First-principles data

HSE12s gives Ga2Se2Te (C2/m) a calculated Eg of 0.00 eV.
SCAN gives Ga5P4Sb (R3m) (P = 4.5 GPa) (remark: doubtful: the gap is so narrow that the bands may be crossed or inverted) a calculated Eg of 0.11 eV.
HISS predicts that Cd2ZrO4 (cadmium zirconium oxide) (Imma) (at the lattice parameters of Mg2ZrO4) has a calculated Eg of 4.53 eV.
HSE06 predicts that WPdPt (Cmcm) has a calculated Eg of 0.00 eV.
LDA gives GeSi2C2Sn (P3m1) a calculated Eg of 0.00 eV.
PBEsol gives purple plague (AuAl2) (Fm-3m) (+2.4% biaxial strain in the (001) plane) a calculated Eg of 0.00 eV. When unstrained AuAl2 (Fm-3m) is measured, the band gap is 0 eV (a metal, no gap).
HISS+SOC predicts that tin monotelluride (Pnma) (P = 4 GPa) has a calculated Eg of 0.00 eV. In experiments on SnTe (Fm-3m) at ambient pressure, the band gap is 0.18 eV.
MS-B86bl gives LiKSO4 (I-4) a calculated Eg of 6.05 eV.
HISS gives MoNbCN (P2_1/m) (at the lattice parameters of TiNbCN) a calculated Eg of 0.00 eV.
HSE06+D3(BJ) predicts that Sn2GeS2Se4 (P3m1) has a calculated Eg of 0.64 eV.
r2SCAN gives Tl2SCl4IBr (I4mm) (at the lattice parameters of Cs2SCl4IBr) a calculated Eg of 1.68 eV.
LDA predicts that zirconium diselenide (Pnma) has a calculated Eg of 0.00 eV. Experimentally, ZrSe2 (P-3m1) has a band gap of 1.18 eV.